Bi2AuO5 (P4/ncc): calculated and measured properties

Volume. Calculations give 13.54 Å³/atom with r2SCAN. Measurements give 14.17 Å³/atom (diffraction).